DFT results

chalcopyrite NaPN$_2$, ε$_{biax}$ = +1.5% in the (001) plane | DFT-PBEsol (remark: without LO-TO splitting) | top zone-centre optical mode: 1072 cm-1
TiMoN (I41md) | DFT-r2SCAN (remark: without LO-TO splitting) | top zone-centre optical mode: 615 cm-1
NiCuAl (P3m1) | DFT-r2SCAN (remark: without LO-TO splitting) | top zone-centre optical mode: 350 cm-1
rutile tin dioxide (P4$_2$/mnm), ε$_{biax}$ = -2% in the (001) plane | DFT-PBEsol (remark: without LO-TO splitting) | top zone-centre optical mode: 770 cm-1; vs experiment: unstrained SnO2 (rutile, P42/mnm): highest zone-centre phonon 782 cm⁻¹ (single crystal, B2g)
α′-Ag$_3$In, ε$_{biax}$ = -1.5% in the (001) plane | DFT-r2SCAN (remark: without LO-TO splitting) | top zone-centre optical mode: 150 cm-1
B1 potassium fluoride, ε$_{biax}$ = -1.5% in the (001) plane | DFT-PBEsol (remark: without LO-TO splitting) | top zone-centre optical mode: 207 cm-1; vs experiment: unstrained KF (Fm-3m): highest zone-centre phonon 185.8 cm⁻¹
HfTiC (Cmmm) | DFT-PBEsol (remark: without LO-TO splitting) | top zone-centre optical mode: 664 cm-1
theta-tantalum nitride | DFT-PBEsol (remark: without LO-TO splitting) | top zone-centre optical mode: 555 cm-1